First-principles data

With r2SCAN0, we obtain for olivine NiLiPO$_4$ (remark: in its own antiferromagnetic order) a net magnetization of 0.00 μB per atom.
Calculations on wurtzite-stannite CdCu$_2$GeS$_4$ with r2SCAN-L yield a formation enthalpy of -0.49 eV per atom.
With LAK, we obtain for mullite-type Fe$_4$Bi$_2$O$_9$ a μ$_{spin}$(Fe) of 3.91 Bohr magnetons and a μ$_{spin}$(O) of 0.21 Bohr magnetons. Measurements on it find an ordered moment of 3.52 μB (single crystal, for Fe, 15 K, single-crystal neutron diffraction).
Calculations on CdCl$_2$ [R$\bar{3}$m, rhombohedral] with revPBE+D3 yield a unit-cell parameter a of 3.854 Å and a c-axis length of 17.342 Å. In experiments on it, a = 3.85, c = 17.46 Å (CdCl2 type).
Calculations on diamond cubic Si with HSE06+D3 yield a bulk modulus B of 102 GPa. Measurements on Si (Fd-3m) find a bulk modulus of 98.8 GPa (diamond).
With PBE0, we obtain for hcp Y a net magnetization of 0.69 μB per atom.
With optB88-vdW, we obtain for 2-MnP4 [P-1] a theoretical E$_g$ of 0.43 eV. In experiments on MnP4 (monoclinic 8-layer (8L), C2/c), the band gap is 0.28 eV (single crystal, thermal gap, twice the resistivity activation energy, resistivity vs temperature).
With rev-vdW-DF2, we obtain for Bi12TiO20 [I23] a formation enthalpy of -1.50 eV per atom.
With PET-OMATPES (a learned potential that was trained on r2SCAN), at its own relaxed structure and not DFT's, we obtain for ThO$_2$ [Fm$\bar{3}$m, cubic] a formation enthalpy of -4.20 eV per atom. Experiment gives it a formation enthalpy of -1226 kJ/mol (298 K).
Calculations on CaCu5-type LaNi5 [P6/mmm] with BEEF-vdW yield a formation enthalpy of -0.30 eV per atom. When it is measured, the formation enthalpy is -161.4 kJ/mol (298 K, Al solution calorimetry).
Calculations on AlTi4N3 [P63/mmc] with DFT-LDA yield an atomic volume of 10.8 Å³ per atom. When it is measured, the volume is 11.33 Å³/atom (diffraction).
Calculations on NaSc(SeO3)2 [Pnma] with BLYP yield an atomic volume of 15.7 Å³ per atom. In experiments on it, the volume is 14.24 Å³/atom (298 K, diffraction).
Calculations on ErAG (Al$_5$Er$_3$O$_{12}$) with DFT-LDA yield an atomic volume of 10.3 Å³ per atom. As measured, Al5Er3O12 (Ia-3d) has a volume of 10.78 Å³/atom (293 K, diffraction).
With vdW-DF2, we obtain for CdTl$_4$I$_6$ [P4/mnc, tetragonal] a formation enthalpy of -0.72 eV per atom.
With DFT (PBE), we obtain for Bi$_7$O$_5$F$_{11}$ [C2, monoclinic] a unit-cell parameter a of 13.636 Å, a b lattice parameter of 5.694 Å, a c-axis length of 9.324 Å and a beta of 95.98 °. When it is measured, a = 13.524, b = 5.529, c = 9.189 Å (293 K, powder X-ray diffraction, on the paper's own axes).
Calculations on Pd3P2S8 [P-3m1] with vdW-DF2 yield a formation enthalpy of -0.31 eV per atom.